Calculated properties

crystal & symmetry & system & lab value & theory & remark & result \\
\hline
cubic ZrMnCoGe & #216 & -1.5% biaxial strain in the (001) plane & - & SevenNet-0 (machine-learned potential) & without LO-TO splitting & highest optical phonon frequency at Γ 209 1/cm \\
monoclinic Sr₃Al₂As₃P & #5 & -1.2% uniaxial strain along [100] & - & HSE06 & without LO-TO splitting & highest optical phonon frequency at Γ 393 1/cm \\
cubic LiCu₃TiTe₄ & #215 & +4.5% biaxial strain in the (111) plane & - & rev-vdW-DF2 & without LO-TO splitting & highest optical phonon frequency at Γ 300 1/cm \\
hexagonal SrMg₃Pd₂ & #191 & - & - & HSE06 & - & calculated band gap Eg 0.00 eV \\
rhombohedral NaCa₂CsCl₆ & #146 & - & - & r²SCAN & - & calculated lowest direct bandgap 5.939 eV \\
monoclinic Sc₂InAlN₄ & #12 & -0.8% uniaxial strain along [100] & - & BEEF-vdW & - & volume 11.2 Å^3/atom \\
tetragonal LaGa₆Al & #123 & - & - & r²SCAN & - & calculated band gap Eg 0.00 eV \\
tetragonal CoSi₂ & #140 & - & - & TM & - & DOS near EF (about ±0.2 eV) 0.335 states/eV per atom \\
rhombohedral GeBi₂Te₄ & #166 & -1.2% uniaxial strain along [1-100] & unstrained GeBi2Te4 (R-3m): band gap 0.2 eV & TASK & - & calculated band gap Eg 1.07 eV \\
beta-BaHfP₂O₈ & - & +1.5% biaxial strain in the (0001) plane, other dimensions held & - & HSE06+BSE & - & electron–hole binding energy of the lowest direct excitonic state 1.050 eV; n at 589 nm including e–h interaction 1.786 \\
CuGeBiTe & R3m & - & - & LDA & - & DOS near EF (about ±0.2 eV) 0.185 states/eV per atom; ⟨vF⟩ 5.560 10⁵ m/s; Hill-averaged shear modulus GH 20.66 GPa; VRH Young's modulus 55.24 GPa; elastic stiffness coefficient c11 89.96 GPa; elastic stiffness coefficient c12 49.52 GPa \\
Ba2ZrSnO6 & Fm-3m & - & BaZr0.5Sn0.5O3 (alloy, Pm-3m): band gap 4.2 eV (UV-vis diffuse reflectance at room temperature) & HSE06 & - & calculated band gap Eg 5.87 eV \\